BaLi4P2 [R-3m] was studied in r2SCAN+rVV10, where its computed band-gap energy equals 1.0 eV.
cubic Cs2SiF6 [Fm-3m] ((111) plane strained biaxially by -1%) was studied in sX-LDA, where its computed band-gap energy equals 9.4 eV.
monoclinic ordered RbTe0.75Se0.25 [Pm] ((001) plane strained biaxially by +1.5%) was studied in M08-HX, where its computed band-gap energy equals 3.9 eV.
orthorhombic LaY2O4 [Cmcm] was studied in HISS, where its computed band-gap energy equals 0.0 eV.
Within N12-SX, tetragonal Ca4ZnO5 [I4] ((001) plane strained biaxially by +1.5%) is found to have a computed band-gap energy of 4.7 eV.
Within HISS, Cr2O3 [Immm] (spins 120° spiral) is found to have a computed band-gap energy of 4.9 eV. When Cr2O3 (R-3c) is measured, the band gap is 3.4 eV.
Within hybrid DFT (HSE06), SrPb2SnTe4 [P4/mmm] (+1.5% shear strain between [110] and [001]) is found to have a computed band-gap energy of 1.1 eV.
cubic CrRh3 [Pm-3m] (uniaxial [111] strain of +3.6%) was studied in DFT (r2SCAN), where its computed band-gap energy equals 0.0 eV.
Within N12-SX, monoclinic ordered Cd0.125Hg0.375Mg0.5S0.25Se0.75 [Cm] is found to have a computed band-gap energy of 1.2 eV.
Within hybrid DFT (HSE06), Pb3Hg3S2Te4 [P4mm] is found to have a computed band-gap energy of 0.0 eV.
monoclinic CaFeOTe [P21/m] ((001) plane strained biaxially by +2%) was studied in hybrid DFT (HSE06), where its computed band-gap energy equals 2.6 eV.
orthorhombic BeCd2SSe2 [Imm2] was studied in sX-LDA, where its computed band-gap energy equals 1.8 eV.
Within rev-vdW-DF2, hexagonal RbZrBr3 [P63/mmc] (fixed RbTiBr3 cell) is found to have a computed band-gap energy of 0.0 eV.
orthorhombic HfRuGe [Pnma] ((100) plane strained biaxially by -0.5%) was studied in SOGGA, where its computed band-gap energy equals 0.0 eV.
tetragonal PtZn8 [I4/mmm] (fixed PtAu8 cell) was studied in hybrid DFT (HSE06), where its computed band-gap energy equals 0.0 eV.
Within hybrid DFT (HSE06), rhombohedral KScSeTe [R3m] is found to have a computed band-gap energy of 1.7 eV.